Calculated properties

K2NaNiF6 [No. 139] by r2SCAN+U => net moment 0.10 μB/atom
BaCu2V2O8 [No. 122] by r²SCAN => net moment 0.00 μB/atom
RbCr2Cl6 [No. 162] by r2SCAN+U+rVV10 => net moment 0.78 μB/atom
FeZn2Al [I-4m2] by r²SCAN => net moment 0.00 μB/atom
CuZrF6 (copper(II) hexafluorozirconate) [No. 139] by r2SCAN+U => net moment 0.00 μB/atom
Fe2CoSi [No. 99] by r²SCAN => net moment 0.00 μB/atom; vs experiment: Fe2CoSi (F-43m): saturation moment per atom 1.22 μB (polycrystal, 5 K, SQUID magnetometry at 5 T)
ZnMnSe2 [R3m] by r²SCAN => net moment 0.00 μB/atom
Cu4FeGe2S7 [C2] by r²SCAN => net moment 0.00 μB/atom